{"compound": "monoclinic TiVO4(0 1 0) surface", "space_group": "Pc, No. 7", "system": "13.7 Å slab", "method": "DFT-PBEsol", "calculated band-gap energy [eV]": 0.00}
{"compound": "hexagonal GeSb4Te7", "space_group": "P-3m1", "system": "Bi substituting for Sb (site 1 of 2), 1 in 16", "method": "DFT (LDA)", "remark": "doubtful: it includes the strain energy of another functional's geometry", "substitutional energy [eV]": -0.18}
{"compound": "rhombohedral TaW6Mo", "space_group": "R-3m, No. 166", "system": "neutral Mo-on-W antisite defect (Mo_{W}) (next to 3 Mo, 1 Ta and 4 W), 32-atom supercell, elemental reference states", "method": "DFT-PBEsol", "ΔEf [eV]": -0.02}
{"compound": "orthorhombic ZrMoS4", "space_group": "Pmmn, No. 59", "system": "2D sheet, 2 layers thick", "method": "PBE+D3(BJ)", "energy of cleavage [J/m²]": 0.53}
{"compound": "tetragonal Li4PbSe2I2", "space_group": "P4/mmm, No. 123", "system": "neutral Pb-on-Se antisite defect (Pb_{Se}), 36-atom supercell, elemental reference states", "method": "DFT-PBE", "remark": "doubtful: it includes the strain energy of another functional's geometry", "ΔEf [eV]": 4.30}
{"compound": "La4Y2O9", "space_group": "P-1", "system": "neutral O vacancy (site 5 of 5), 30-atom cell", "method": "SCAN", "calculated largest eigenvalue gap in the neighborhood of the Fermi level [eV]": 2.992, "calculated ε(lowest unoccupied) − ε(highest occupied) [eV]": 0.870}
{"compound": "α-V2O5", "space_group": "Pmmn", "system": "(010) surface, 17.5 Å film", "method": "DFT-PBE", "calculated Eg^dir [eV]": 1.549, "measured": "bulk V2O5 (Pmmn): smallest direct gap = 2.3 eV (powder, diffuse reflectance)"}
{"compound": "hexagonal CuAl2SiN4(11-20) surface", "space_group": "P-6m2, No. 187", "system": "7.9 Å slab", "method": "DFT-PBEsol", "avg. NN distance rNN [Å]": 1.819, "film thickness (nucleus to nucleus) [Å]": 7.508, "minimum interatomic distance [Å]": 1.630}
{"compound": "orthorhombic strontium stannate (SrSnO3)", "space_group": "Imma, No. 74", "system": "Sn-site In (In_{Sn}), 1 in every 6 substituted", "method": "DFT-PBEsol", "calculated largest eigenvalue gap in the neighborhood of the Fermi level [eV]": 2.035, "calculated ε(lowest unoccupied) − ε(highest occupied) [eV]": 0.000, "measured": "undoped SrSnO3 (Pnma): band gap = 4.1 eV"}
{"compound": "WSiC2", "space_group": "R3m", "system": "Al substituting for Si, 1 in 7", "method": "DFT-PBE", "remark": "doubtful: it includes the strain energy of another functional's geometry", "substitutional energy [eV]": -0.03}
{"compound": "monoclinic IrCu2Al3", "space_group": "C2/m, No. 12", "system": "Al-site Zn (Zn_{Al}) (14-fold site), 1 in every 12 substituted", "method": "PET-OMAD-S (machine-learned potential)", "substitutional energy [eV]": 0.28}
{"compound": "rhombohedral ordered Ge1.5Si1.5N4", "space_group": "R3, No. 146", "system": "N-site C (C_{N}) (next to 3 Si), 1 in every 16 substituted", "method": "AM05", "remark": "doubtful: it includes the strain energy of another functional's geometry", "substitutional energy [eV]": 2.92}
{"compound": "fcc platinum(0 0 1) surface", "system": "9.9 Å slab", "method": "DFT-PBE", "N(E) within ~0.2 eV of EF [states/eV per atom]": 1.858}
{"compound": "orthorhombic AgGaOS", "space_group": "Pmm2, No. 25", "system": "S-site Cl (Cl_{S}), Cl doping level: 25%", "method": "PBE+D3(BJ)", "N(E) within ~0.4 eV of EF [states/eV per atom]": 0.129}
{"compound": "hexagonal GeHfO4", "space_group": "P6_3mc, No. 186", "system": "Ge-site Bi (Bi_{Ge}), 1 in every 6 substituted", "method": "PW91", "total spin moment per cell [μ_B]": 1, "largest atomic spin magnetic moment [μ_B]": 0.155}
{"compound": "trigonal GaAl2Sb3(11-20) surface", "space_group": "P3m1, No. 156", "system": "10.9 Å slab", "method": "r2SCAN+rVV10", "calculated band-gap energy [eV]": 0.68}
{"compound": "HfCr2", "space_group": "P63/mmc", "system": "(10-10) surface, 4.3 Å film", "method": "DFT-r2SCAN", "surface energy per unit area [J/m²]": 2.80}
{"compound": "rhombohedral ordered Na0.5Li0.5TaO3", "space_group": "R3, No. 146", "system": "neutral He interstitial (He_{i}), 40-atom supercell", "method": "DFT-PBEsol", "calculated largest eigenvalue gap in the neighborhood of the Fermi level [eV]": 4.464, "calculated ε(lowest unoccupied) − ε(highest occupied) [eV]": 4.464}
{"compound": "orthorhombic GaAl2As3(1 0 0) surface", "space_group": "Imm2, No. 44", "system": "10.2 Å slab", "method": "DFT (LDA)", "ionisation energy [eV]": 5.28}
{"compound": "epsilon-Ag3Sn(1 0 0) surface", "system": "4.8 Å slab", "method": "DFT-r2SCAN", "E_vac − EF [eV]": 4.36}
{"compound": "InAl3O6", "space_group": "R3", "method": "GW (G₀W₀@PBE)", "calculated band-gap energy [eV]": 5.85}
{"compound": "spinel Y2MgSe4", "method": "DFT-PBE", "G_VRH [GPa]": 19.15, "Hill-averaged Young's modulus [GPa]": 51.16, "C11 [GPa]": 69.78, "C12 [GPa]": 43.17, "C44 [GPa]": 24.44, "VRH Poisson's ratio": 0.336}
{"compound": "trigonal SnPtS4", "space_group": "P-3m1, No. 164", "system": "Sn-site Sb (Sb_{Sn}), 1-in-4 doping, with +2% equibiaxial strain parallel to (0001)", "method": "PBE+D3(BJ)", "substitutional energy [eV]": 1.04}
{"compound": "tetragonal W4Mo3(1 1 0) surface", "space_group": "I4/mmm, No. 139", "system": "11.1 Å slab", "method": "DFT-r2SCAN", "remark": "doubtful", "N(E) within ~0.2 eV of EF [states/eV per atom]": 0.734}
{"compound": "Ga4PN3", "space_group": "P-43m", "method": "DFT-r2SCAN", "lattice parameter along the a axis [Å]": 4.746}
{"compound": "beta-InGaO3(0 0 1) surface", "system": "5.9 Å slab", "method": "DFT-PBEsol", "conduction band minimum below the vacuum level [eV]": 5.87}
{"compound": "VSiC2", "space_group": "R3m", "system": "(11-20) surface, 7.7 Å film", "method": "PET-OMat-S (machine-learned potential)", "surface energy per unit area [J/m²]": 2.10}
{"compound": "monoclinic TaWS4", "space_group": "Cm, No. 8", "system": "2D sheet, 2 layers thick", "method": "vdW-DF-cx", "E_vac − EF [eV]": 6.04}
{"compound": "cuprite (cuprous oxide)", "system": "(1 1 1) face, 5.0 Å slab", "method": "DFT (LDA)", "remark": "doubtful: it includes the strain energy of another functional's geometry", "surface energy per unit area [J/m²]": 1.13}
{"compound": "Ruddlesden-Popper barium orthoplumbate(0 0 1) surface", "system": "19.9 Å slab", "method": "DFT-PBEsol", "conduction band minimum below the vacuum level [eV]": 2.62}
{"compound": "β-silicon nitride(0001) surface", "system": "7.3 Å slab", "method": "DFT (LDA)", "calculated band-gap energy [eV]": 1.84, "measured": "bulk Si3N4 (amorphous): band gap = 5.0 eV (298 K)"}
{"compound": "orthorhombic hafnium oxide (HfO2)", "space_group": "Pca2_1, No. 29", "method": "DFT-PBE", "calculated Eg^dir [eV]": 4.755, "measured": "HfO2 (monoclinic, P21/c): smallest direct gap = 5.61 eV (powder, 300 K, diffuse reflectance)"}